{"compound": "GdAu2", "space_group": "P6/mmm", "method": "r²SCAN", "bulk elastic modulus [GPa]": 96}
{"compound": "Lu2Pt", "space_group": "Pnma", "method": "r²SCAN", "bulk elastic modulus [GPa]": 86}
{"compound": "La₆Al₂CN", "space_group": "Fm3̄m", "method": "r²SCAN", "bulk elastic modulus [GPa]": 64}
{"compound": "uranium cobalt boride UCo₂B₂", "space_group": "I4/mmm", "method": "r²SCAN", "bulk elastic modulus [GPa]": 148}
{"compound": "potassium platinum iridium telluride K₂PtIr₂Te₆", "space_group": "R3̄", "system": "no spin", "method": "r2SCAN+rVV10", "bulk elastic modulus [GPa]": 40}
{"compound": "PuCm₂O₅", "space_group": "R3̄m", "method": "r²SCAN", "bulk elastic modulus [GPa]": 156}
{"compound": "Mn2Co2N", "space_group": "P4/mmm", "method": "r²SCAN", "bulk elastic modulus [GPa]": 132}
{"compound": "copper iridium sulfide CuIrS₃", "space_group": "Cmc2₁", "method": "r²SCAN", "bulk elastic modulus [GPa]": 139}
{"compound": "CaCd2As2", "space_group": "P-3m1", "method": "r2SCAN+rVV10", "bulk elastic modulus [GPa]": 58}
{"compound": "NbVC2", "space_group": "R-3m", "method": "r²SCAN", "bulk elastic modulus [GPa]": 286}
{"compound": "ScW2Rh", "space_group": "P4mm", "method": "r²SCAN", "bulk elastic modulus [GPa]": 191}
{"compound": "thorium beryllium germanide ThBe₂Ge₂", "space_group": "P4/nmm", "method": "r²SCAN", "bulk elastic modulus [GPa]": 107}
{"compound": "EuMn2Sb2", "space_group": "P-3m1", "method": "r²SCAN", "bulk elastic modulus [GPa]": 45}
{"compound": "V2Re3Ru2Al3", "space_group": "R-3m", "system": "no spin", "method": "r²SCAN", "bulk elastic modulus [GPa]": 256}
{"compound": "bismuth(III) fluoride", "space_group": "P6₃/m", "method": "r²SCAN", "bulk elastic modulus [GPa]": 60}
{"compound": "niobium aluminum boride NbAlB", "space_group": "Cmcm", "method": "r²SCAN", "bulk elastic modulus [GPa]": 192}
{"compound": "lanthanum thorium iodide LaThI", "space_group": "P6₃mc", "method": "r2SCAN+rVV10", "bulk elastic modulus [GPa]": 42}
{"compound": "intermetallic NaSrBi₆", "space_group": "Fm3̄m", "method": "r2SCAN+rVV10", "bulk elastic modulus [GPa]": 47}
{"compound": "LiGa₂BrCl₆", "space_group": "P1", "method": "r2SCAN+rVV10", "bulk elastic modulus [GPa]": 11}
{"compound": "titanium tungsten rhenium carbide TiW₂Re₂C₄", "space_group": "R3̄m", "system": "no spin", "method": "r²SCAN", "bulk elastic modulus [GPa]": 366}
{"compound": "CrNbO4", "space_group": "Cmmm", "method": "r2SCAN+U", "bulk elastic modulus [GPa]": 231, "measured": "CrNbO4 (alloy, P42/mnm): bulk modulus 180 GPa"}
{"compound": "calcium zinc germanide CaZnGe", "space_group": "P6̄m2", "method": "r²SCAN", "bulk elastic modulus [GPa]": 56}
{"compound": "MnVO₂F₄", "space_group": "P1", "method": "r2SCAN+U", "bulk elastic modulus [GPa]": 32}
{"compound": "GdSiB", "space_group": "P-6m2", "method": "GGA-PBE", "bulk elastic modulus [GPa]": 125}